DFT results

* Nb5Ga in Cmmm: PET-OMAD-S (machine-learned potential) lowest q = 0 optical phonon frequency ν_opt (minus sign if imaginary) 92.41 cm^-1
* wurtzite MgTe in P63mc, -1.5% biaxial strain in the (0001) plane: DFT-r2SCAN lowest q = 0 optical phonon frequency ν_opt (minus sign if imaginary) 40.02 cm^-1, κl,avg (300 K) 14.33 W m⁻¹ K⁻¹, κph(300 K) perpendicular to the c axis 13.37 W m⁻¹ K⁻¹, lattice thermal conductivity κL along c at room temperature 16.24 W m⁻¹ K⁻¹, mean κ_lat of the monoisotopic crystal at room temperature 15.02 W m⁻¹ K⁻¹
* V6PtAl in Pm-3: HSE12s lowest q = 0 optical phonon frequency ν_opt (minus sign if imaginary) 149.5 cm^-1
* BaCu2TiTe3Se in P1: DFT-r2SCAN lowest q = 0 optical phonon frequency ν_opt (minus sign if imaginary) 24.46 cm^-1
* HfSn2S6 in R-3, under 1 GPa pressure: PET-OMAD-S+D3(BJ) (machine-learned potential) lowest q = 0 optical phonon frequency ν_opt (minus sign if imaginary) 53.99 cm^-1
* Ag2Zn in I4/mmm, under biaxial strain of -1.2% in the (100) plane: DFT-HSE06 lowest q = 0 optical phonon frequency ν_opt (minus sign if imaginary) 90.06 cm^-1
* 1T-hafnium diselenide in P-3m1: r2SCAN+D3(BJ) lowest q = 0 optical phonon frequency ν_opt (minus sign if imaginary) 106.3 cm^-1, κl,avg (300 K) 8.413 W m⁻¹ K⁻¹, κph(300 K) perpendicular to the c axis 11.58 W m⁻¹ K⁻¹, lattice thermal conductivity κL along c at room temperature 2.082 W m⁻¹ K⁻¹, mean κ_lat of the monoisotopic crystal at room temperature 8.502 W m⁻¹ K⁻¹
* Pb3MgS3Se in R3m: DFT-PBEsol lowest q = 0 optical phonon frequency ν_opt (minus sign if imaginary) 40.77 cm^-1, κl,avg (300 K) 0.975 W m⁻¹ K⁻¹, κph(300 K) perpendicular to the c axis 0.946 W m⁻¹ K⁻¹, lattice thermal conductivity κL along c at room temperature 1.033 W m⁻¹ K⁻¹, mean κ_lat of the monoisotopic crystal at room temperature 0.976 W m⁻¹ K⁻¹
* Sc2MnAuC in P4/mmm: DFT-HSE06 (remark: not the ground state) lowest q = 0 optical phonon frequency ν_opt (minus sign if imaginary) 80.50 cm^-1
* kesterite-type CZTS, uniaxial strain ε = -4.5% along [001]: DFT-r2SCAN lowest q = 0 optical phonon frequency ν_opt (minus sign if imaginary) 74.13 cm^-1, κl,avg (300 K) 9.563 W m⁻¹ K⁻¹, κph(300 K) perpendicular to the c axis 9.668 W m⁻¹ K⁻¹, lattice thermal conductivity κL along c at room temperature 9.354 W m⁻¹ K⁻¹, mean κ_lat of the monoisotopic crystal at room temperature 9.671 W m⁻¹ K⁻¹ [experiment: unstrained Cu2ZnSnS4 (I-4): thermal conductivity 4.72 W/(m K) (300 K), thermal conductivity 5.1 W/(m K) (single crystal, 295 K, 3-omega method)]
* YPt2Cu in P4/mmm, on the lattice of YPt2Pd: DFT-r2SCAN lowest q = 0 optical phonon frequency ν_opt (minus sign if imaginary) 43.71 cm^-1, basal-plane resistivity due to electron-phonon scattering at room temperature 12.71 μΩ cm, ρph(300 K) along c 10.21 μΩ cm, electron-phonon coupling constant λ 0.179, 300 K electron mean free path 23.85 nm
* scandium niobate in P2_1/c: DFT-PBEsol lowest q = 0 optical phonon frequency ν_opt (minus sign if imaginary) -81.44 cm^-1, average ε∞ 5.887, polarization-averaged long-wavelength refractive index 2.426